1. TiPt4Zn3 (Pmma): r²SCAN volume per atom 14.5 Å3/atom
2. Bi6IrO12 (R-3): r²SCAN volume per atom 15.2 Å3/atom
3. TlSbO₄ (P2₁/c): r²SCAN volume per atom 12.9 Å3/atom
4. Pr2SeS2 (Pnma): HSE volume per atom 25.2 Å3/atom
5. Ba3V2O3S4 (P63): r²SCAN+rVV10 volume per atom 21.9 Å3/atom [experimental value: volume 22.12 Å³/atom (293 K, diffraction)]
6. Ga₃Pb₃SbSi₂O₁₄ (P321): HSE volume per atom 13.5 Å3/atom
7. Rb2TiTeS2 (Cmcm): r²SCAN+rVV10 volume per atom 30.4 Å3/atom
8. Cu₃PtHo₄ (Pm): r²SCAN volume per atom 21.0 Å3/atom
9. Ti₈C₄N₃ (C2/m): GGA-PBEsol volume per atom 10.2 Å3/atom
10. AlGeSe (R3̄m): HSE volume per atom 26.1 Å3/atom
11. CePbBa₂O₆ (R3̄): r²SCAN+rVV10 volume per atom 16.3 Å3/atom
12. MoIn₃O₇ (P2₁): r²SCAN+U volume per atom 12.1 Å3/atom